Fe2Ga2S5 [P-3m1]
functional: LDA
remark: not the ground state
magnetization M: 0.76 μB/atom

CuInSiSe4 [I-4], on the lattice of CuGaSiSe4
functional: r2SCAN
calculated minimum direct band gap: 1.630 eV

Ga4BP4Sb [R3m], under 6 GPa
functional: HSE06
calculated energy band gap: 0.00 eV

rubidium hexachlorozirconate [R-3], (11-20) biaxial strain, ε = +2.4%
functional: rVV10
calculated energy band gap: 3.37 eV

zirconium germanate [I4_1/amd], (001) biaxial strain, ε = +1%
functional: optB88-vdW
strain energy: 2.427 meV/atom
mean biaxial stress (tension positive): 3.116 GPa

Mg3Pb2HgS6 [P3m1], on the lattice of Mg3Cd2HgS6
functional: PBEsol
calculated energy band gap: 0.65 eV

VGeSb [I4mm]
functional: PET-OMAD-S (machine-learned potential)
heat of formation: -0.03 eV/atom

Ba4N2HBr [R-3m]
functional: LDA
atomic volume: 24.7 Å³/atom

Ti3Ge2Si4 [C222]
functional: SevenNet-l3i5 (machine-learned potential)
bulk modulus K: 139 GPa

TaPtAl [F-43m]
functional: r2SCAN
atomic volume: 18.3 Å³/atom

In2Ag2SnSb [P4mm]
functional: HISS+SOC
D(E) averaged from about 0.2 eV below to about 0.2 eV above E_F: 0.285 states/eV per atom

Be2Ge2PBi2As [P1]
functional: r2SCAN
remark: doubtful: the gap is so narrow that the bands may be inverted
hole effective mass (harmonic mean over directions): 0.108 m_0

Cu2Al2STe3 [C2]
functional: PET-MAD-S 1.6 (machine-learned potential)
atomic volume: 24.8 Å³/atom

AlSb [F-43m], -1.2% biaxial strain in the (001) plane
functional: HSE06
atomic volume: 29.0 Å³/atom
experiment: unstrained AlSb (F-43m): volume 28.86 Å³/atom (diffraction)

Ti3Co2Ag3 [P-62m]
functional: r2SCAN
atomic volume: 15.0 Å³/atom

CaBiO2I [I4mm], lattice parameters set to PbBiO2I values
functional: DSH
calculated minimum direct band gap: 3.426 eV
median of the energy distribution of optical transitions: 7.501 eV